DFT results

compound; symmetry; case; method; remark; result; measured
CdHg3ZnS5; #8; -; r²SCAN; -; "cell length a 7.090 Å; unit-cell edge length b 4.094 Å; unit-cell edge length c 17.09 Å"; -
PtCu2Al; P4/mmm; -; r²SCAN; -; "cell length a 3.671 Å; unit-cell edge length c 3.860 Å"; -
LaPt5Sb; #2; -; r²SCAN; -; "cell length a 5.403 Å; unit-cell edge length b 5.404 Å; unit-cell edge length c 10.87 Å"; -
CoPt3; #47; -; r²SCAN; -; "cell length a 2.715 Å; unit-cell edge length b 3.869 Å; unit-cell edge length c 5.500 Å"; -
TiVCl6; #12; -; r²SCAN+D3(BJ); -; "cell length a 6.137 Å; unit-cell edge length b 10.63 Å; unit-cell edge length c 5.883 Å"; -
MgY2Cu2; #127; -; r²SCAN; -; "cell length a 7.669 Å; unit-cell edge length c 3.664 Å; crystallographic density Dx 5.073 g/cm³; average distance from each atom to its closest neighbor 2.822 Å; minimum distance between any two atoms 2.622 Å"; a = 7.627, c = 3.741 Å (diffraction)
Y2IrIn; #123; cadmium at the indium position (Cd_In), substitution level 1/8; r²SCAN; -; "cell length a 3.442 Å; unit-cell edge length c 7.868 Å; ⟨d⟩ from the doped site to its 14 NNs 3.433 Å; relative variation of the volume per atom -0.280 %"; -
Ti2CrCoPt2Al2; P-4m2; Cu substituting for Pt (site 1 of 2), 1 in 8; r²SCAN; doubtful; "cell length a 4.267 Å; unit-cell edge length c 6.097 Å; ⟨d⟩ from the doped site to its 8 NNs 2.588 Å; relative variation of the volume per atom -0.467 %"; -
L12 AuCu3; Pm-3m; Zr substituting for Au, 1 in 8; r²SCAN; -; "cell length a 3.749 Å; ⟨d⟩ from the doped site to its 12 NNs 2.677 Å; relative variation of the volume per atom 1.027 %"; -
In3Ga4As2Sb5; P1; Ge substituting for As (next to 3 Ga and 1 In), 1 in 4; r²SCAN; -; "cell length a 4.318 Å; unit-cell edge length b 9.833 Å; unit-cell edge length c 10.73 Å; ⟨d⟩ from the doped site to its 4 NNs 2.511 Å; relative variation of the volume per atom -0.503 %"; -
scheelite-type ScVO4; #88; titanium at the vanadium position (Ti_V), substitution level 1/8; r²SCAN; -; "cell length a 4.868 Å; unit-cell edge length c 10.59 Å; ⟨d⟩ from the doped site to its 4 NNs 1.836 Å; relative variation of the volume per atom 0.418 %"; -
L10 CoPt; P4/mmm; In substituting for Pt, 6.25% In; r²SCAN; -; "cell length a 2.687 Å; unit-cell edge length c 3.740 Å; ⟨d⟩ from the doped site to its 12 NNs 2.734 Å; relative variation of the volume per atom 1.094 %"; -
ordered WS0.5Te1.5; #164; niobium at the tungsten position (Nb_W) (next to 6 Te), 25% Nb doping; r²SCAN+rVV10; -; "cell length a 3.460 Å; unit-cell edge length c 27.65 Å; ⟨d⟩ from the doped site to its 6 NNs 2.775 Å; relative variation of the volume per atom 1.242 %"; -
Mg3RhPt2; #164; zinc at the magnesium position (Zn_Mg) (next to 4 Pt and 4 Rh), substitution level 1/24; r²SCAN; -; "cell length a 4.397 Å; unit-cell edge length c 10.76 Å; ⟨d⟩ from the doped site to its 8 NNs 2.656 Å; relative variation of the volume per atom -0.441 %"; -
ordered Ba0.25Ca0.75Al2; #160; -; r²SCAN; -; "cell length a 5.743 Å; unit-cell edge length c 28.19 Å"; -
IrRh6Zn; #123; copper at the rhodium position (Cu_Rh) (next to 4 Ir and 8 Rh), substitution level 1/24; r²SCAN; -; "cell length a 3.797 Å; unit-cell edge length c 7.590 Å; ⟨d⟩ from the doped site to its 12 NNs 2.663 Å; relative variation of the volume per atom -0.517 %"; -
c-BN; -; platinum at the boron position (Pt_B), substitution level 1/27; r²SCAN; -; "cell length a 3.669 Å; ⟨d⟩ from the doped site to its 4 NNs 1.913 Å; relative variation of the volume per atom 5.011 %"; -
Au3Sn4; C2/m; -; PBEsol; -; "cell length a 7.835 Å; unit-cell edge length b 4.529 Å; unit-cell edge length c 9.654 Å; crystallographic density Dx 10.74 g/cm³; average distance from each atom to its closest neighbor 2.797 Å; β angle of the conventional unit cell 105.8 degrees"; -
Fe3PtNi2; -; (110) thin film, ~7 Å thick, indexed on the ordered crystal's axes; PBEsol; -; "cell length a 3.646 Å; unit-cell edge length b 10.61 Å; average distance from each atom to its closest neighbor 2.439 Å; height difference Δz between the highest and lowest atoms 5.724 Å"; -
Ca3Zn4; #12; indium at the zinc position (In_Zn) (8-fold site), substitution level 1/20; r²SCAN; -; "cell length a 5.990 Å; unit-cell edge length b 19.20 Å; unit-cell edge length c 3.975 Å; ⟨d⟩ from the doped site to its 2 NNs 2.731 Å; relative variation of the volume per atom 0.836 %"; -
Co9B2Ge4; #121; -; r²SCAN; -; "cell length a 8.666 Å; unit-cell edge length c 4.270 Å"; -
RbVN2; #227; niobium at the vanadium position (Nb_V), 6.25% Nb doping; HSE06; -; "cell length a 8.243 Å; ⟨d⟩ from the doped site to its 4 NNs 1.893 Å; relative variation of the volume per atom 1.451 %"; -
MgYAu2; #225; indium at the magnesium position (In_Mg), substitution level 1/8; r²SCAN; -; "cell length a 6.904 Å; ⟨d⟩ from the doped site to its 8 NNs 3.062 Å; relative variation of the volume per atom 0.379 %"; -
Ru2Si; Pnma; Fe substituting for Si, 1 in 8; r²SCAN; -; "cell length a 5.231 Å; unit-cell edge length b 3.990 Å; unit-cell edge length c 7.439 Å; ⟨d⟩ from the doped site to its 10 NNs 2.531 Å; relative variation of the volume per atom -0.359 %"; -
PtPd2Al; #69; nickel at the aluminum position (Ni_Al), substitution level 1/8; r²SCAN; -; "cell length a 7.550 Å; unit-cell edge length b 7.696 Å; unit-cell edge length c 8.040 Å; ⟨d⟩ from the doped site to its 12 NNs 2.759 Å; relative variation of the volume per atom -0.240 %"; -
ordered Ga0.25Al0.75N; #9; arsenic at the nitrogen position (As_N) (site 4 of 4), substitution level 1/16; r²SCAN; -; "cell length a 10.96 Å; unit-cell edge length b 6.341 Å; unit-cell edge length c 5.496 Å; ⟨d⟩ from the doped site to its 4 NNs 2.211 Å; relative variation of the volume per atom 5.545 %"; -
TaTi4C5; #87; silicon at the carbon position (Si_C) (next to 2 Ta and 4 Ti), substitution level 1/15; r²SCAN; -; "cell length a 6.962 Å; unit-cell edge length c 4.432 Å; ⟨d⟩ from the doped site to its 6 NNs 2.363 Å; relative variation of the volume per atom 3.785 %"; -
zincblende ZnO; -; -; r²SCAN; -; cell length a 4.553 Å; a = 4.47 Å (zinc-blende)
FrCdCl3; Pm-3m; -; r²SCAN; -; cell length a 5.285 Å; -
ordered Hg0.75Zn0.25Se; #121; -; PBEsol; -; "cell length a 6.016 Å; unit-cell edge length c 12.02 Å; crystallographic density Dx 7.505 g/cm³; average distance from each atom to its closest neighbor 2.528 Å; mean nearest-neighbour (NN) distance of mercury for a coordination number of 4 2.660 Å"; -
tetradymite-type Sb2SeTe2; -; bromine at the tellurium position (Br_Te), substitution level 1/14; r²SCAN+D3(BJ); -; "cell length a 4.238 Å; unit-cell edge length c 30.13 Å; ⟨d⟩ from the doped site to its 3 NNs 3.105 Å; relative variation of the volume per atom 0.465 %"; -
YRhBi2; #129; -; r²SCAN; -; "cell length a 4.562 Å; unit-cell edge length c 9.492 Å; crystallographic density Dx 10.25 g/cm³; average distance from each atom to its closest neighbor 2.970 Å; minimum distance between any two atoms 2.759 Å"; -